Calculated properties

At the PBEsol level, phosphorus on the carbon site (P(C)) (next to 4 Si) in SnSi4C5 (#82) (1 out of 20) shows an a of 7.142 Å, a c lattice constant of 4.542 Å, a mean distance between the dopant and its 4 nearest neighbours of 2.201 Å and a change in cell volume per atom of 2.784 %. According to PBE+D3(BJ), In2SeS (#160) has an a of 3.946 Å, a c lattice constant of 24.41 Å, a calculated density of 5.154 g/cm³, a ⟨dNN⟩ of 2.592 Å and an average spacing between adjacent layers of 8.138 Å. At the r²SCAN level, fluorite-type Al2Cu (#225) shows an a of 5.735 Å. At the PBE level, F substituting for O (next to 3 Mg and 3 Zn) in Mg3ZnO4 (P21/m) (1 in 16) shows an a of 5.281 Å, a unit-cell parameter b of 3.039 Å, a c lattice constant of 10.12 Å, a mean distance between the dopant and its 6 nearest neighbours of 2.263 Å and a change in cell volume per atom of 2.530 %. According to PBEsol, SnSiS2Se2 (#5) (biaxially strained by +3% in the (001) plane (tetragonal {110})) has an a of 8.036 Å, a unit-cell parameter b of 9.732 Å and a c lattice constant of 5.697 Å. According to PBEsol, zinc-blende GaP (F-43m) has an a of 5.435 Å, a calculated density of 4.166 g/cm³, a ⟨dNN⟩ of 2.353 Å and an avg. distance from P to its 4 NNs of 2.353 Å. As measured, it has a = 5.451 Å (zincblende, 300 K) and a density of 4.13 g/cm³ (zincblende, 300 K). According to r²SCAN, Ba substituting for K in KNbO3 (P4mm) (1 in 8) has an a of 4.010 Å, a c lattice constant of 4.010 Å, a mean distance between the dopant and its 12 nearest neighbours of 2.818 Å and a change in cell volume per atom of -0.651 %. At the PBE level, In2AlP3 (P3m1) shows an a of 4.101 Å and a c lattice constant of 10.06 Å. At the PBE level, HfVH4 (#166) shows an a of 3.187 Å, a c lattice constant of 15.69 Å, a calculated density of 8.431 g/cm³, a ⟨dNN⟩ of 1.892 Å and an avg. distance from Hf to its 8 NNs of 2.012 Å. According to rev-vdW-DF2, silicon on the antimony site (Si(Sb)) (site 2 of 2) in Sb4Se3Te3 (#2) (1 out of 12) has an a of 4.153 Å, a unit-cell parameter b of 7.174 Å, a c lattice constant of 10.19 Å, a mean distance between the dopant and its 6 nearest neighbours of 2.856 Å and a change in cell volume per atom of -1.514 %. At the PBEsol level, bismuth on the tellurium site (Bi(Te)) in AgAlTe2 (#166) (1 out of 14) shows an a of 4.057 Å, a c lattice constant of 20.11 Å, a mean distance between the dopant and its 6 nearest neighbours of 2.930 Å and a change in cell volume per atom of 0.414 %. According to PBEsol, SrIn2P2 (P63/mmc) has an a of 4.093 Å, a c lattice constant of 17.74 Å, a calculated density of 4.893 g/cm³, a ⟨dNN⟩ of 2.705 Å and a smallest interatomic separation of 2.620 Å. Experiment gives SrIn2P2 (P63/mmc) a = 4.095, c = 17.812 Å (hexagonal layered, single crystal, quoted from earlier crystal growth work). According to PBEsol, GeSiO4 (P21) has an a of 4.994 Å, a unit-cell parameter b of 5.033 Å and a c lattice constant of 7.034 Å. At the PBE level, cubic ZrC shows an a of 4.710 Å, a calculated density of 6.561 g/cm³, a ⟨dNN⟩ of 2.355 Å and an avg. distance from Zr to its 6 NNs of 2.355 Å. In the lab, it shows a = 4.693 Å (fcc) and a density of 6.7 g/cm³ (fcc). According to PBEsol, MoAs2 (#12) has an a of 9.050 Å, a unit-cell parameter b of 3.281 Å, a c lattice constant of 7.683 Å and an interaxial angle β in the conventional cell of 119.1 degrees. In experiments on it, a = 9.064, b = 3.295, c = 7.715 Å (on the paper's own axes). At the rev-vdW-DF2 level, antimony on the tellurium site (Sb(Te)) in ZrSeTe (#187) (with 12.5% antimony) shows an a of 3.742 Å, a c lattice constant of 13.47 Å, a mean distance between the dopant and its 3 nearest neighbours of 3.042 Å and a change in cell volume per atom of -1.658 %. According to r²SCAN, Cd substituting for Al (site 5 of 6) in Al6P2AsSb3 (Pmm2) (1 in 24) has an a of 4.141 Å, a unit-cell parameter b of 4.124 Å, a c lattice constant of 17.74 Å, a mean distance between the dopant and its 4 nearest neighbours of 2.750 Å and a change in cell volume per atom of 0.529 %. At the PBE level, Ti5Ge3 (#193) shows an a of 7.584 Å and a c lattice constant of 5.215 Å. When it is measured, a = 7.556, c = 5.223 Å (polycrystal, powder XRD). At the PBE level, Hf3TiN4 (#166) shows an a of 3.171 Å and a c lattice constant of 30.84 Å. According to r²SCAN, F substituting for O (site 2 of 4) in Na2La2Si3O10 (I4/mmm) (10% F) has an a of 3.536 Å, a c lattice constant of 29.53 Å, an average distance from the dopant site to its nearest neighbor of 1.796 Å and a change in cell volume per atom of 1.012 %. At the r2SCAN+D3(BJ) level, phosphorus on the sulfur site (P(S)) (site 2 of 4) in W3MoS4Te4 (#6) (1 out of 8) shows an a of 6.119 Å, a unit-cell parameter b of 3.309 Å, a c lattice constant of 13.12 Å, a mean distance between the dopant and its 3 nearest neighbours of 2.410 Å and a change in cell volume per atom of -1.448 %. At the rev-vdW-DF2 level, PbSe (Cmcm) shows an a of 4.282 Å, a unit-cell parameter b of 11.99 Å, a c lattice constant of 4.472 Å, a calculated density of 8.280 g/cm³, a ⟨dNN⟩ of 2.846 Å and an average spacing between adjacent layers of 5.994 Å. Experimentally, PbSe (NaCl type, Fm-3m) has a density of 8.274 g/cm³ (300 K). According to r²SCAN, lead on the indium site (Pb(In)) (site 4 of 5) in In5N2P3 (#8) (1 out of 15) has an a of 6.806 Å, a unit-cell parameter b of 3.930 Å, a c lattice constant of 16.41 Å, an average distance from the dopant site to its nearest neighbor of 2.222 Å and a change in cell volume per atom of 1.288 %. According to PBE, cadmium on the indium site (Cd(In)) in a sheet of InGaSSe (1 out of 9) has an a of 3.887 Å, a thickness d from the bottommost to the topmost atom of 5.038 Å, a mean distance between the dopant and its 4 nearest neighbours of 2.581 Å and a change in the in-plane area per atom of 1.128 %. At the PBE+D3(BJ) level, bismuth on the sulfur site (Bi(S)) (next to 3 Ti) in TiMoS4 (#187) (1 out of 16) shows an a of 3.191 Å, a c lattice constant of 12.48 Å, a mean distance between the dopant and its 3 nearest neighbours of 3.030 Å and a change in cell volume per atom of 3.316 %. According to r²SCAN, F substituting for O in antifluorite K2O (Fm-3m) (1 in 8) has an a of 6.457 Å, a mean distance between the dopant and its 8 nearest neighbours of 2.908 Å and a change in cell volume per atom of 4.028 %. According to PBEsol, arsenic on the germanium site (As(Ge)) (site 3 of 4) in Ge2Si5 (#8) (with 25% arsenic) has an a of 12.91 Å, a unit-cell parameter b of 3.919 Å, a c lattice constant of 11.54 Å, a mean distance between the dopant and its 4 nearest neighbours of 2.422 Å and a change in cell volume per atom of -0.436 %. According to PBE, ZrCo6Ge6 (P-31m) has an a of 5.066 Å and a c lattice constant of 7.771 Å. According to PBE+D3(BJ), chromium on the molybdenum site (Cr(Mo)) in TaMoS4 (#187) (1-in-4 doping, with +1% equibiaxial strain parallel to (0001)) (remark: doubtful) has an a of 3.260 Å, a c lattice constant of 11.94 Å, a mean distance between the dopant and its 6 nearest neighbours of 2.351 Å and a change in cell volume per atom of -0.378 %. According to PBEsol, W2C (Pbcn) has an a of 4.709 Å, a unit-cell parameter b of 6.048 Å, a c lattice constant of 5.183 Å, a calculated density of 17.09 g/cm³, a ⟨dNN⟩ of 2.096 Å and a smallest interatomic separation of 2.096 Å. Experiment gives it a = 4.719, b = 6.017, c = 5.181 Å (single crystal, single-crystal X-ray diffraction, on the paper's own axes). Experiment gives W2C (hexagonal close-packed, P63/mmc) a density of 17.2 g/cm³ (directly measured density). According to r2SCAN+D3(BJ), SiH (#164) has an a of 3.861 Å, a calculated density of 1.515 g/cm³, a ⟨dNN⟩ of 1.488 Å and an average spacing between adjacent layers of 4.942 Å. Experimentally, SiH (P-3m1) has a = 3.83, c = 5.4 Å (diffraction). According to r2SCAN+D3(BJ), InBr3 (C2/m) has an a of 6.751 Å, a unit-cell parameter b of 11.68 Å, a c lattice constant of 6.718 Å, a calculated density of 4.703 g/cm³, a ⟨dNN⟩ of 2.692 Å and an interaxial angle β in the conventional cell of 109.1 degrees. As measured, InBr3 (C2/m) has a = 6.646, b = 11.641, c = 6.633 Å (diffraction, on the paper's own axes) and a density of 4.74 g/cm³ (monoclinic).